How well do first-principles methods describe Li2AgSn (Fm-3m)?

Volume
- calculated, hybrid DFT (HSE06): 17.09 Å³/atom
- calculated, MACE-MPA-0 (machine-learned potential): 17.25 Å³/atom
- calculated, RPBE: 18.15 Å³/atom
- calculated, SCAN: 16.75 Å³/atom
- calculated, rev-vdW-DF2: 17.6 Å³/atom
- calculated, DFT (PBEsol): 16.61 Å³/atom
- calculated, PET-OMAD-S (machine-learned potential): 16.41 Å³/atom
- calculated, rVV10: 17.75 Å³/atom
- calculated, r2SCAN-L: 17.21 Å³/atom
- calculated, PET-MAD-S 1.6 (machine-learned potential): 17.05 Å³/atom
- calculated, PET-OMat-S (machine-learned potential): 17.36 Å³/atom
- calculated, DFT (r2SCAN): 17.04 Å³/atom
- calculated, DFT (PBE): 17.39 Å³/atom
- calculated, DFT (LDA): 15.63 Å³/atom
- lab: 17.68 Å³/atom (diffraction)

Lattice constant a
- calculated, DFT (PBEsol): 6.429 Å
- calculated, DFT (r2SCAN): 6.467 Å
- calculated, DFT (LDA): 6.307 Å
- calculated, DFT (PBE): 6.538 Å
- lab: 6.565 Å (diffraction)